When rock-salt BaO [Fm-3m] (at 2 GPa) is calculated with DFT-r2SCAN, the mean atomic volume is 21.2 A^3/atom. When TaVO5 [I4mm] (P = 6 GPa) is calculated with DFT-PBEsol, the mean atomic volume is 16.3 A^3/atom. As measured, TaVO5 (Pnma) at ambient pressure has a volume of 16.19 Å³/atom (diffraction). When LuAuGe [P63mc] (uniaxially strained by +0.75% along [11-20]) is calculated with DFT-PBE, the mean atomic volume is 20.5 A^3/atom. In experiments on unstrained LuAuGe (P63mc), the volume is 19.68 Å³/atom (diffraction). When RuAgO3 [Fd-3m] is calculated with DFT (LDA), the mean atomic volume is 12.1 A^3/atom. We ran RPBE on In2Ga2SeTe3 [Fmm2] and found that its mean atomic volume is 32.8 A^3/atom. When CdZnNbVO7 [P1] (-2% biaxial strain in the (001) plane) is calculated with CHGNet 0.3.0 (machine-learned potential), the mean atomic volume is 14.6 A^3/atom. When Ti3NbN4 [R-3m] is calculated with GFN1-xTB (tight binding), the mean atomic volume is 8.4 A^3/atom. We ran DFT-PBEsol on β1-NiZn (uniaxially strained by -3% along [100]) and found that its mean atomic volume is 11.4 A^3/atom. Measurements on unstrained NiZn (P4/mmm) find a volume of 12.19 Å³/atom (diffraction).